CdTiO2S (P4/mmm) was studied in DFT (LDA), where its ΔEf equals -2.11 eV per atom.

Within DFT-PBEsol, Hf3Nb5N8 (Fmm2) is found to have a ΔEf of -1.56 eV per atom.

the Ti-Nb-Ir compound TiNb3Ir8 (P-4m2) was studied in optB88-vdW (remark: doubtful: it includes the strain energy of another functional's geometry), where its ΔEf equals -0.27 eV per atom.

the Cu-Co-Pt-Ni compound CuCo3PtNi3 (P-4m2) was studied in vdW-DF-cx, where its ΔEf equals 0.02 eV per atom.

ordered Nb0.5Ta0.5C (R3m) was studied in DFT-PBEsol, where its ΔEf equals -0.02 eV per atom.

Within WC, HfZrCu (I4mm) (remark: doubtful: it includes the strain energy of another functional's geometry) is found to have a ΔEf of -0.16 eV per atom.

Within DFT-PBEsol, spinel zinc thiochromite (Fd-3m) is found to have a ΔEf of -0.78 eV per atom.

W2SSeTe2 (P3m1) was studied in DFT-PBEsol (remark: doubtful: it includes the strain energy of another functional's geometry), where its ΔEf equals -0.30 eV per atom.

Mo4SSe6Te (Pm) was studied in DFT (LDA) (remark: doubtful: it includes the strain energy of another functional's geometry), where its ΔEf equals -0.71 eV per atom.

Within PBE+U, sodium manganese oxide (Na2Mn3O7) (P-1) is found to have a ΔEf of -1.95 eV per atom.

Si2As3PO14 (P1) was studied in DFT-PBE (remark: doubtful: it includes the strain energy of another functional's geometry), where its ΔEf equals -1.55 eV per atom.

Within DFT-PBE, calcium tin sulfide (Ca2SnS4) (Ama2) is found to have a ΔEf of -1.34 eV per atom.

GaBN2 (P-4m2) was studied in PET-OMAD-S (machine-learned potential), where its ΔEf equals -0.67 eV per atom.

iron(II) chloride (C2/m) was studied in PBE+D2 (remark: not the ground state; doubtful: it includes the strain energy of another functional's geometry), where its ΔEf equals -0.77 eV per atom. Experiment gives FeCl2 (R-3m) a formation enthalpy of -341.8 kJ/mol (298 K, review of thermochemical data).

Within PET-OMat-S (machine-learned potential), full-Heusler CrRu2Si (remark: not the ground state) is found to have a ΔEf of -0.40 eV per atom.

MgCu2-type LuAl2 was studied in DFT-PBE, where its ΔEf equals -0.49 eV per atom.

cobalt gold telluride (CoAuTe4) (P2_1/c) was studied in DFT-r2SCAN (remark: doubtful: it includes the strain energy of another functional's geometry), where its ΔEf equals -0.05 eV per atom.

Zr3Mo2CrN6 (P3m1) was studied in DFT-PBE (remark: not the ground state; doubtful: it includes the strain energy of another functional's geometry), where its ΔEf equals -0.82 eV per atom.

HfPtSSe3 (P3m1) was studied in PBE+D3(BJ), where its ΔEf equals -0.93 eV per atom.

hafnium rhenium silicide (HfReSi) (P-62m) was studied in PET-OMat-S (machine-learned potential), where its ΔEf equals -0.78 eV per atom.

ordered PdGe0.5Si0.5 (P2_1/m) was studied in SevenNet-0 (machine-learned potential), where its ΔEf equals -0.51 eV per atom.

Within PET-OMat-S (machine-learned potential), WSeTe (P-3m1) (remark: doubtful: it includes the strain energy of another functional's geometry) is found to have a ΔEf of -0.25 eV per atom.

potassium silver vanadium telluride (K2AgVTe4) (Fddd) was studied in DFT-PBE, where its ΔEf equals -0.60 eV per atom.

Fe3GeS4O (P-6m2) was studied in SCAN (remark: doubtful: it includes the strain energy of another functional's geometry), where its ΔEf equals -0.45 eV per atom.